{"formula": "CaYAsS", "sg": "P4/mmm", "case": "(110) surface, 5.7 Å film", "xc": "DFT-PBEsol", "ionization energy [eV]": 4.2}
{"formula": "tolbachite (CuCl2)", "sg": "C2/m", "case": "nanosheet, 2 layers thick", "xc": "PBE+D3(BJ)", "ionization energy [eV]": 6.6}
{"formula": "FeOCl-type TiNI", "case": "nanosheet, thickness 1 layer", "xc": "SCAN", "ionization energy [eV]": 5.5}
{"formula": "SnPtS4", "sg": "P2/m", "case": "sheet, 2 layers", "xc": "WC", "ionization energy [eV]": 6.0}
{"formula": "HfO2", "case": "(001) surface slab, thickness of about 8 Å, with substitution of the outermost Hf by W", "xc": "DFT-PBEsol", "ionization energy [eV]": 3.8}
{"formula": "1T-HfSe2", "case": "nanosheet, 2 layers thick", "xc": "PBE+D3(BJ)", "ionization energy [eV]": 5.4}
{"formula": "2H-WTe2", "sg": "P63/mmc", "case": "sheet, 2 layers", "xc": "DFT-PBE", "ionization energy [eV]": 4.6}
{"formula": "2H-CaGe2", "case": "(11-20) surface, film 8.0 angstroms in thickness", "xc": "DFT-PBEsol", "ionization energy [eV]": 4.2}
{"formula": "TiSnS4", "case": "(110) surface slab, roughly 8 angstroms thick, using the ordered phase's crystallographic axes, outermost sulfur atoms replaced by selenium", "xc": "DFT-PBEsol", "ionization energy [eV]": 6.1}
{"formula": "WMoSe4", "sg": "Pmma", "case": "sheet, 1 layer", "xc": "r²SCAN+rVV10", "ionization energy [eV]": 5.4}
{"formula": "delafossite AgInO2", "sg": "R-3m", "case": "(11-20) surface, 8.2 Å film", "xc": "HSEsol", "ionization energy [eV]": 5.8}
{"formula": "ordered In0.5Ga0.5S", "case": "nanosheet", "xc": "hybrid DFT (HSE06)", "remark": "doubtful", "ionization energy [eV]": 6.7}
{"formula": "Hf2Se3S3", "sg": "Pm", "case": "sheet, 1 layer", "xc": "r²SCAN+D3(BJ)", "remark": "doubtful", "ionization energy [eV]": 5.9}
{"formula": "Sr2PbO4-type Cd2SnO4", "case": "(0 1 0) surface, film 10.0 angstroms in thickness", "xc": "DFT-PBEsol", "ionization energy [eV]": 6.0}
{"formula": "monoclinic In3TeSeS", "sg": "Cm", "case": "nanosheet, thickness 1 layer", "xc": "PBE+D3(BJ)", "remark": "doubtful", "ionization energy [eV]": 5.7}
{"formula": "cubic MgLiBi", "sg": "F-43m", "case": "(1 1 0) surface, film 4.6 angstroms in thickness", "xc": "BLYP", "remark": "doubtful: the cells may differ in a second way, such as a distortion that only some of them made, so their differences needn't come from the stated change", "ionization energy [eV]": 3.8}
{"formula": "orthorhombic MgSiN2", "sg": "Pna21", "case": "(010) surface, 9.7 Å film", "xc": "DFT-PBEsol", "remark": "doubtful: the k-points may have missed a band edge, or a crossing of bands", "ionization energy [eV]": 5.5}
{"formula": "trigonal ordered Sc0.5Ga0.5N", "sg": "P3m1", "case": "(11-20) surface, film 10.1 angstroms in thickness", "xc": "LAK", "ionization energy [eV]": 4.5}
{"formula": "TlAlPAs", "sg": "P3m1", "case": "(11-20) surface, 8.2 Å film", "xc": "DFT-PBEsol", "ionization energy [eV]": 5.3}
{"formula": "GeO2", "case": "(001) surface slab, ~7 Å thick", "xc": "DFT-PBE", "ionization energy [eV]": 7.1}
{"formula": "Mg2CdO3", "sg": "Immm", "case": "(010) surface, 4.4 Å film", "xc": "HSE06@PBE", "ionization energy [eV]": 6.2}
{"formula": "rhombohedral AlBAsSb", "sg": "R3m", "case": "(11-20) surface, film 7.8 angstroms in thickness", "xc": "WC", "ionization energy [eV]": 4.6}
{"formula": "monoclinic SbPO4", "sg": "P21/m", "case": "(0 1 0) surface, film 10.9 angstroms in thickness", "xc": "DFT (r2SCAN)", "ionization energy [eV]": 7.1}
{"formula": "hexagonal BN", "sg": "P-6m2", "case": "nanosheet, 3 layers thick", "xc": "DFT-PBEsol", "ionization energy [eV]": 5.8}
{"formula": "baddeleyite-type TiO2", "case": "(0 0 1) surface, film 4.9 angstroms in thickness", "xc": "DFT-PBE", "ionization energy [eV]": 7.5, "experiment": "TiO2 (P42/mnm): ionisation energy = 7.36 eV (single crystal, (001) face, photoelectron spectroscopy)"}
{"formula": "orthorhombic CGeSi4", "sg": "Imm2", "case": "(0 1 0) surface, film 3.6 angstroms in thickness", "xc": "DFT-PBEsol", "ionization energy [eV]": 4.4}
{"formula": "LaBiOSe2", "sg": "P4/nmm", "case": "(100) surface, 8.2 Å film", "xc": "PBE+D3", "ionization energy [eV]": 4.9}
{"formula": "hexagonal GaS", "case": "nanosheet, 3 layers thick", "xc": "hybrid DFT (HSE06)", "ionization energy [eV]": 6.3, "experiment": "GaS (P63/mmc): ionisation energy = 6.5 eV (ultraviolet photoemission in ultrahigh vacuum)"}
{"formula": "hexagonal ordered Sn0.5Ge0.5", "sg": "P63mc", "case": "(11-20) surface, 6.5 Å thick hydrogen-passivated film", "xc": "PBE+D3(BJ)", "ionization energy [eV]": 5.0}
{"formula": "monoclinic ordered GeS0.5Te0.5", "sg": "Cm", "case": "(0 1 0) surface, film 12.1 angstroms in thickness", "xc": "hybrid DFT (HSE06)", "ionization energy [eV]": 5.3}
{"formula": "wurtzite AlN", "sg": "P63mc", "case": "(11-20) surface, 4.7 Å film", "xc": "DFT-PBE", "ionization energy [eV]": 5.4, "experiment": "AlN (P63mc): ionisation energy = 9.5 eV (air-exposed epitaxial film, unchanged after sputter and anneal, synchrotron ARUPS)"}
{"formula": "CdZnSe2", "sg": "R3m", "case": "(11-20) surface, 8.3 Å film", "xc": "DFT-PBEsol", "ionization energy [eV]": 5.7}